Calculated properties

formula	symmetry	system	functional	remark	result	lab value
hexagonal MoVS4	P-6m2, No. 187	0.5 GPa	DFT (LDA)	-	near-Fermi-level density of states (DOS, window half-width ≈ 0.2 eV) 0.508 states/eV per atom; highest spin magnetic moment among all atomic sites 0.000 μB	-
cubic Mn4Hg3Pd	Im-3m, No. 229	-	DFT (LDA)	-	highest spin magnetic moment among all atomic sites 3.330 μB	-
rhombohedral Fe5Ni	R-3m, No. 166	biaxially strained by +0.8% in the (11-20) plane	MACE-MPA-0 (machine-learned potential)	-	average volume per atom 13.7 Å³ per atom	-
cubic BaTiO3	Pm-3m	-3.6% uniaxial strain along [110], other dimensions held	rigid-ion Morse (force field)	-	strain energy E_s 17.51 meV per atom; axial stress under uniaxial loading (tensile positive) -12.69 GPa	-
cubic ordered MgTe0.25Se0.75	P-43m, No. 215	-	PET-OMat-S (machine-learned potential)	-	lowest optical phonon frequency at Γ (imaginary shown as negative) 65.27 cm^-1	-
monoclinic ordered Mg0.8Zn0.2Se	C2/m, No. 12	-	DFT-PBEsol	-	calculated energy band gap 1.17 eV	-
Ta3NbSi4	Pmmm	-	DFT (LDA)	-	near-Fermi-level density of states (DOS, window half-width ≈ 0.2 eV) 0.600 states/eV per atom	-
C15b Laves phase MgCu4Sn	-	-1% [110] uniaxial strain	PET-OMat-S (machine-learned potential)	-	average volume per atom 14.6 Å³ per atom	-
trigonal Ba2CaHf3O9	P-3m1, No. 164	-	SevenNet-0 (machine-learned potential)	-	lowest optical phonon frequency at Γ (imaginary shown as negative) -130.1 cm^-1	-
rhombohedral Ta3Co8Al	R3m, No. 160	10 GPa	DFT-PBE	-	volumetric change -3.944 %	-
trigonal Ru3CoAl6	P3m1, No. 156	-	AM05	-	ΔH_f -0.39 eV/atom	-
VPbPCl	-	ultrathin sheet	RPBE	doubtful	near-Fermi-level density of states (DOS, window half-width ≈ 0.2 eV) 0.342 states/eV per atom	-
monoclinic Ta2N2PBr	Pc, No. 7	-	r²SCAN+rVV10	doubtful: it includes the strain energy of another functional's geometry	ΔH_f -0.81 eV/atom	-
fcc Cu	-	-	DFT (LDA)	-	near-Fermi-level density of states (DOS, window half-width ≈ 0.2 eV) 0.295 states/eV per atom; average electron speed at the Fermi level 11.02 10⁵ m/s	-
monoclinic ordered Sn0.25Si0.75O2	P2/m, No. 10	-0.75% [001] uniaxial strain	PET-OMAD-S (machine-learned potential)	-	average volume per atom 8.8 Å³ per atom	-
cubic Mg2Pb	Fm-3m, No. 225	2 GPa	PBE+D3(BJ)	-	average volume per atom 24.8 Å³ per atom	Mg2Pb (Fm-3m) at ambient pressure: volume = 26.62 Å³/atom (diffraction)